Calculated properties

When In5N2As2Sb in R3m, rhombohedral (-2% uniaxial strain along [0001]) is calculated with PBEsol, the volume is 24 Å³/atom.
When Ti2Pb3O5F4 in I4/mmm, tetragonal is calculated with MACE-MPA-0+D3(BJ) (machine-learned potential), the volume is 13 Å³/atom.
We ran PBEsol on In2Ga2As3Sb in P3m1, trigonal and found that its volume is 27 Å³/atom.
We ran PBEsol on ZnSm2Si in P4/mmm, tetragonal and found that its volume is 23 Å³/atom.
Experiment gives GaP (F-43m) a volume of 20.24 Å³/atom (diffraction). We ran PBEsol+D3 on wurtzite gallium phosphide and found that its volume is 20 Å³/atom.
When Ti2Te3 in R-3, rhombohedral (+3% biaxial strain in the (10-10) plane) is calculated with PET-OMat-S (machine-learned potential), the volume is 27 Å³/atom.
When RbNa2Cu3P2 in R-3m is calculated with r2SCAN, the volume is 20 Å³/atom.
We ran r2SCAN on In3Ag4 in I4mm, tetragonal and found that its volume is 20 Å³/atom.
We ran HSEsol on Sn4Au2La3 in C2/m, monoclinic and found that its volume is 27 Å³/atom.
Experiment gives unstrained Se (P3121) a volume of 26.10 Å³/atom (diffraction). We ran r²SCAN+D3(BJ) on trigonal selenium (+3% uniaxial strain along [11-20]) and found that its volume is 27 Å³/atom.
We ran HSE06+D3 on CH4 in I-43m (remark: doubtful: two programs disagree under rVV10) and found that its volume is 9 Å³/atom.
When SnHg2STeSe in Cmcm, orthorhombic is calculated with PET-OMat-S (machine-learned potential), the volume is 26 Å³/atom.
We ran r2SCAN on Mo4Mn5CrNi2 in C2/m and found that its volume is 12 Å³/atom.
Measurements on CsPbBr3 (Pnma) find a volume of 39.83 Å³/atom (diffraction). When CsPbBr3 (cesium lead bromide) in R-3c, rhombohedral is calculated with r2SCAN, the volume is 41 Å³/atom.
We ran SevenNet-l3i5 (machine-learned potential) on Sn4LiKCl10 in I422, tetragonal (at 3 GPa) and found that its volume is 24 Å³/atom.
When In4Ga3As4Sb3 in R3m, rhombohedral is calculated with PET-OMat-S+D3(BJ) (machine-learned potential), the volume is 29 Å³/atom.
When Sn2Os3Nb2 in R3m, rhombohedral (-3% uniaxial strain along [0001]) is calculated with PET-OMat-S+D3(BJ) (machine-learned potential), the volume is 18 Å³/atom.
When Al2Co8MoTa in P3m1, trigonal is calculated with HSE06 (remark: doubtful), the volume is 13 Å³/atom.
We ran PBEsol on Zn3Pd12Cr in P4/mmm, tetragonal and found that its volume is 14 Å³/atom.
We ran SOGGA on MnNi3S4 in P-43m and found that its volume is 16 Å³/atom.
We ran PBEsol on Nb6CuAsP in P-6 (+2.4% biaxial strain in the (0001) plane) and found that its volume is 16 Å³/atom.
We ran r2SCAN on Zn6Au2CoTa3 in Cmmm, orthorhombic (remark: not the ground state) and found that its volume is 15 Å³/atom.
We ran r²SCAN+D3(BJ) on Ag2LiPCl6 in R3, rhombohedral and found that its volume is 31 Å³/atom.
We ran mBEEF on AgBi2 in P-3m1 and found that its volume is 28 Å³/atom.
When ScGe3BiTe6 in R3m, rhombohedral (at 6 GPa) is calculated with rev-vdW-DF2, the volume is 26 Å³/atom.
We ran PBEsol on CdZnZr4O in P-1, triclinic and found that its volume is 18 Å³/atom.
We ran HSE06 on Zn2MoTi2Zr in Cmmm, orthorhombic (-3% uniaxial strain along [001]) and found that its volume is 17 Å³/atom.
When Y3CaLi2S6 in C2/m, monoclinic is calculated with vdW-DF-cx, the volume is 21 Å³/atom.
When HfRh4Ag2Si in P4/mmm is calculated with r2SCAN, the volume is 15 Å³/atom.
When W2Pt2S6TeSe in Cm is calculated with PBEsol, the volume is 20 Å³/atom.
We ran PBEsol on TaAs2 in C2/m (-1.5% uniaxial strain along [010]) and found that its volume is 18 Å³/atom.
We ran vdW-DF3-opt2 on CaGeSe2 in Fd-3m, cubic and found that its volume is 24 Å³/atom.